Within PET-OMat-S+D3(BJ) (machine-learned potential), ordered CdS0.5Te0.5 (space group P3m1, no. 156) is found to have a bulk modulus B_0 of 47 GPa. Al1 Ir1 Ru1 Ti1 (space group P4mm, no. 99) was studied in PET-OMat-S (machine-learned potential), where its bulk modulus B_0 equals 213 GPa. Ir1 Nb1 O8 V2 (space group C2/m, no. 12) was studied in PET-OMat-S (machine-learned potential), where its bulk modulus B_0 equals 212 GPa. Li2 N2 Zr1 (space group P-3m1, no. 164) was studied in MACE-MPA-0 (machine-learned potential), where its bulk modulus B_0 equals 145 GPa. Al3 As5 Ga3 Sb1 (space group P3m1, no. 156) was studied in DFT-r2SCAN, where its bulk modulus B_0 equals 70 GPa. Within DFT-PBEsol, MgHg5Se3Te3 (space group P3m1) (on the lattice of MgCd5Se3Te3) is found to have a bulk modulus B_0 of 47 GPa. Ca1 Te3 (space group P4/mmm, no. 123) was studied in SevenNet-0 (machine-learned potential), where its bulk modulus B_0 equals 40 GPa. Ti2CdPb (space group Pmmm) was studied in DFT-PBE, where its bulk modulus B_0 equals 89 GPa. As measured, CoTi (Pm-3m) has a bulk modulus of 154 GPa. B2 CoTi was studied in DFT-PBE (remark: doubtful), where its bulk modulus B_0 equals 164 GPa. Al2 Ga3 In1 N6 (space group P-4m2, no. 115) was studied in DFT-PBE, where its bulk modulus B_0 equals 169 GPa. zinc-blende Si0.5Ge0.5 was studied in PET-OMAD-S (machine-learned potential), where its bulk modulus B_0 equals 77 GPa. Within MACE-MPA-0 (machine-learned potential), Ca1 Cd2 N2 (space group I4/mmm, no. 139) is found to have a bulk modulus B_0 of 65 GPa. Within MACE-MPA-0 (machine-learned potential), Al1 As6 In5 (space group Cm, no. 8) is found to have a bulk modulus B_0 of 55 GPa. ordered RbO3Br0.5Cl0.5 (space group Cm, no. 8) was studied in SevenNet-l3i5 (machine-learned potential), where its bulk modulus B_0 equals 15 GPa. Experimentally, unstrained Al1 Co1 (Pm-3m) has a bulk modulus of 162 GPa. Al1 Co1 (space group Pm-3m, no. 221) (cell parameters taken from RuAl) was studied in DFT-PBE, where its bulk modulus B_0 equals 81 GPa. Hg2 Ir2 O7 (space group Fd-3m, no. 227) was studied in MACE-MPA-0 (machine-learned potential), where its bulk modulus B_0 equals 160 GPa. Measurements on O1 Zn1 (P63mc) find a bulk modulus of 141.4 GPa. O1 Zn1 (space group F-43m, no. 216) was studied in PET-MAD-S 1.6 (machine-learned potential), where its bulk modulus B_0 equals 147 GPa. Within PET-OMat-S (machine-learned potential), Al1 C1 N4 Ti4 (space group R3m, no. 160) is found to have a bulk modulus B_0 of 256 GPa. Within DFT-PBEsol, ordered ZnS0.5Se0.5 (space group P3m1, no. 156) is found to have a bulk modulus B_0 of 71 GPa. When RbCaF3 (Pm-3m) is measured, the bulk modulus is 50.33 GPa (perovskite, 298 K, adiabatic, ultrasonic pulse). RbCaF3 (space group Pm-3m) was studied in PET-OMat-S (machine-learned potential), where its bulk modulus B_0 equals 48 GPa. Pb4 Sn3 Te7 (space group C2/m, no. 12) was studied in MACE-MPA-0 (machine-learned potential), where its bulk modulus B_0 equals 37 GPa. Within DFT-PBEsol, O8 Ti1 V3 (space group C2/m, no. 12) is found to have a bulk modulus B_0 of 242 GPa. Within EAM (force field), Al1 Cu1 Ni1 (space group P3m1, no. 156) (remark: doubtful: it relaxed to a cell whose proportions differ from the given one's by over 8%) is found to have a bulk modulus B_0 of 67 GPa. Within MACE-MPA-0 (machine-learned potential), O4 Sc1 Ta1 (space group Cmmm, no. 65) is found to have a bulk modulus B_0 of 187 GPa.